Calculated properties

When Y2O3 (Ia-3) at ambient pressure is measured, the volume is 14.87 Å³/atom (diffraction). With DFT (PBEsol), we obtain for Y2O3 (R-3c) (at 2 GPa) a volume of 14 Å³/atom. Calculations on Co1 Ni5 Sn2 (#38) (at 5 GPa) with MACE-MPA-0 (machine-learned potential) yield a volume of 13 Å³/atom. Calculations on Ga6P2AsSb3 (Pm) with PW91 yield a volume of 26 Å³/atom. With DFT (PBEsol), we obtain for In2S (Pn-3m) a volume of 42 Å³/atom. With DFT (PBEsol), we obtain for Hf1 N2 Zr1 (#187) (+1.6% strain applied along the [1-100] axis) a volume of 12 Å³/atom. With DFT (PBEsol), we obtain for Ge1 Hf1 O8 Si2 (#119) (under biaxial strain of +1% in the (110) plane) a volume of 10 Å³/atom. With PET-OMat-S (machine-learned potential), we obtain for MgFe2B2 (I4/mmm) (remark: not the ground state) a volume of 10 Å³/atom. With rigid-ion Morse (force field), we obtain for SnGeSi2O8 (Imm2) (+1% uniaxial strain along [010]) a volume of 10 Å³/atom. Measurements on Na1 Ni1 O2 (C2/m) find a volume of 9.98 Å³/atom (diffraction). Calculations on Na1 Ni1 O2 (#2) with PBE+U yield a volume of 10 Å³/atom. Calculations on Al1 Ga1 Se3 (#148) with MACE-MPA-0 (machine-learned potential) yield a volume of 22 Å³/atom. Calculations on Ba4 Hf1 Nb2 O12 Sn1 (#123) with MACE-MPA-0 (machine-learned potential) yield a volume of 15 Å³/atom. When unstrained LuFeO3 (Pnma) is measured, the volume is 10.94 Å³/atom (diffraction). Calculations on h-LuFeO3 (#185) (-1.6% strain applied along the [0001] axis) with DFT (PBE) yield a volume of 12 Å³/atom.